First-principles data

| Compound | Space group | Case | experiment | Theory | Result |
|---|---|---|---|---|---|
| AlHfSr2O6 | #225 | - | - | r2SCAN | density of states N(E) averaged over approximately E_F ± 0.2 eV 0.469 states/eV per atom |
| SnPdLa | #189 | - | - | r2SCAN | density of states N(E) averaged over approximately E_F ± 0.2 eV 0.275 states/eV per atom |
| W3Ru5 | P-6m2 | - | - | HSE06 | density of states N(E) averaged over approximately E_F ± 0.2 eV 0.728 states/eV per atom |
| TiNbMoGa | P4mm | - | - | r2SCAN | density of states N(E) averaged over approximately E_F ± 0.2 eV 0.399 states/eV per atom; average electron speed at the Fermi level 3.241 10⁵ m/s; direction-averaged Drude plasma frequency 2.931 eV; basal-plane Drude plasma energy ħω_p 2.901 eV; Drude ħω_p (c-axis component) 2.991 eV; mean ρ_0 × λ over crystal directions 23.16 10⁻¹⁶ Ω m² |
| Co2FeAl | Fm-3m | -2% biaxial strain in the (001) plane | CoFe0.5Al0.5 (Pm-3m): ordered moment = 2.68 μB (film, 10 nm, for Fe, 300 K, XMCD sum rules) | rMS-RPBEl | density of states N(E) averaged over approximately E_F ± 0.2 eV 0.206 states/eV per atom; average electron speed at the Fermi level 7.442 10⁵ m/s; DOS spin polarization near E_F 97.32 %; maximum spin magnetic moment on a single atom 2.787 μ_B |
| WTiHf | #74 | - | - | HISS | density of states N(E) averaged over approximately E_F ± 0.2 eV 1.391 states/eV per atom |
| GeSiCSn | #156 | - | - | MS-B86bl | density of states N(E) averaged over approximately E_F ± 0.2 eV 0.043 states/eV per atom |
| GaAlCaSr | #216 | - | - | r2SCAN | density of states N(E) averaged over approximately E_F ± 0.2 eV 0.524 states/eV per atom; average electron speed at the Fermi level 5.710 10⁵ m/s; direction-averaged Drude plasma frequency 5.171 eV; mean ρ_0 × λ over crystal directions 14.42 10⁻¹⁶ Ω m² |